First-principles data

Crystal; Space group; Functional; Cell volume per atom [Å³ per atom]; experiment
In3AsSb2; Cmc2_1; PET-OMat-S (machine-learned potential); 28.2; -
ScRu; R-3m; PBE; 16.6; ScRu (Pm-3m): volume 16.43 Å³/atom (diffraction)